Q: What does PW91 give for Sn2CGe (R3m)?
A: The Fermi-level density of states is 0.172 states/eV per atom and the average vF is 6.542 10⁵ m/s.

Task: estimate the DFT (PBE) result for TaWTiN3 (P-6) (fixed TaWMoN3 cell).
Answer: theoretical energy gap 0.0 eV

Q: What does MACE-MPA-0 (machine-learned potential) give for Li2NbBiO6 (R3)?
A: The single-crystal elastic constant C44 is 18.00 GPa, the νH is 0.327, the aggregate compressional wave velocity VP is 4.557 km/s, the transverse sound velocity vt of the polycrystalline aggregate is 2.311 km/s and the Debye temperature ΘD from the average sound velocity is 332.8 K.

Task: estimate the SevenNet-0 (machine-learned potential) result for Li6Hf2Se7 (C2/c) (remark: without LO-TO splitting).
Answer: highest phonon wavenumber at q = 0 (without LO–TO splitting) 301 cm^-1

Task: estimate the PET-OMAD-S (machine-learned potential) result for TaVSi4 (P2) (+1% (100) biaxial strain).
Answer: V/N 14 Å3/atom

Task: estimate the MACE-MPA-0 (machine-learned potential) result for TiNb3Co8 (P-4m2) (remark: without LO-TO splitting).
Answer: highest phonon wavenumber at q = 0 (without LO–TO splitting) 331 cm^-1

Q: What does DFT (PBEsol) give for InAlAsSb (P3m1) (+0.5% uniaxial strain parallel to [11-20])?
A: The strain energy per atom is 0.154 meV/atom and the axial stress under uniaxial loading (tensile positive) is 0.341 GPa.

Task: estimate the MACE-MPA-0+D3(BJ) (machine-learned potential) result for MgCdZn2O4 (R3m) (+2.25% biaxial strain in the (11-20) plane).
Answer: strain energy per atom 7.919 meV/atom and avg. in-plane stress (+ = tension) 4.337 GPa

Task: estimate the DFT (PBE) result for CuBr2 (copper(II) bromide) (P-3m1) (remark: doubtful: a missing or small moment may come from starting with too little spin, or none).
Answer: magnetization M 0.0 μ_B/atom

Task: estimate the PET-MAD-S 1.6 (machine-learned potential) result for CdHgMg3Se5 (Imm2) (remark: without LO-TO splitting).
Answer: highest phonon wavenumber at q = 0 (without LO–TO splitting) 319 cm^-1

Q: What does DFT (PBE) give for 3C-germanium carbide (+2.4% uniaxial strain parallel to [111])?
A: The strain energy per atom is 8.572 meV/atom and the axial stress under uniaxial loading (tensile positive) is 9.242 GPa.

Task: estimate the r2SCAN meta-GGA result for Mg3S2Se (Cm).
Answer: average nearest-neighbor distance at the 4-coordinate Mg site 2.490 angstrom

Task: estimate the rVV10 result for SnO (tin monoxide) (Pmn21) (under 2 GPa pressure).
Answer: V/N 18 Å3/atom
In experiments on SnO (P4/nmm) at ambient pressure, the volume is 17.48 Å³/atom (diffraction).

Task: estimate the HSE06 hybrid DFT result for PbMgSeTe (R3m).
Answer: theoretical energy gap 0.9 eV

Q: What does HSE06 hybrid DFT give for Sc2Ge2Te5 (P-3m1) (-0.75% (0001) biaxial strain)?
A: The theoretical energy gap is 0.9 eV.

Q: What does DFT (PBEsol) give for AgH (silver hydride) (P63mc) (remark: without LO-TO splitting)?
A: The highest phonon wavenumber at q = 0 (without LO–TO splitting) is 1009 cm^-1.

Q: What does DFT (PBEsol) give for Co2Pd3Si10 (I4/mmm)?
A: The electronic density of states near the Fermi level (within about 0.4 eV) is 0.245 states/eV per atom.

Q: What does LAK give for SrRuO3 (SRO) (I4/mcm)?
A: The electronic density of states near the Fermi level (within about 0.2 eV) is 0.238 states/eV per atom, the near-EF spin polarization is -90.38 % and the max. atomic spin moment ms is 1.444 μ_B.
As measured, SrRuO3 (Pnma) has an ordered moment of 1.4 μB (for Ru, at a low temperature, by neutron diffraction, on a powder).

Task: estimate the DFT (PBE) result for CoNiSi4 (C2/m) (shear strain of +2.25% between the [010] and [001] directions).
Answer: electronic density of states near the Fermi level (within about 0.4 eV) 0.202 states/eV per atom, strain energy per atom 1.710 meV/atom and τ 1.821 GPa

Task: estimate the DFT (PBE) result for K2Au2I3Cl3 (Fmm2).
Answer: V/N 38 Å3/atom

Task: estimate the r2SCAN meta-GGA result for TaRe (Cmmm) (+1% uniaxial strain parallel to [010]).
Answer: electronic density of states near the Fermi level (within about 0.2 eV) 0.460 states/eV per atom and average vF 7.347 10⁵ m/s

Q: What does WC give for cubic strontium titanate (Pm-3m)?
A: The V/N is 12 Å3/atom.
As measured, SrTiO3 (Pm-3m) has a volume of 11.85 Å³/atom (diffraction).

Task: estimate the CHGNet 0.3.0 (machine-learned potential) result for wurtzite CdS (P63mc).
Answer: V/N 26 Å3/atom
Measurements on it find a volume of 25.12 Å³/atom (diffraction).

Task: estimate the DFT (PBE) result for CdZnO2 (P3m1) (-1.5% (0001) biaxial strain).
Answer: strain energy per atom 2.901 meV/atom and avg. in-plane stress (+ = tension) -2.154 GPa